{"compound": "PrRuSi", "space_group": "P4/nmm, no. 129", "expt.": "ordered moment = 2.67 μB (for Pr, neutron diffraction)", "method": "TM", "density of states within about 0.4 eV of the Fermi level [states/eV per atom]": 1.567, "spin polarisation near the Fermi level [%]": 57.14, "largest spin moment on one atom [μB]": 2.076}
{"compound": "MgLa3Al", "system": "slab model of the (001) surface, approximately 11 Å in thickness, {110}-oriented in the parent tetragonal frame, lutetium in place of the outermost lanthanum", "method": "WC", "work function [eV]": 2.97}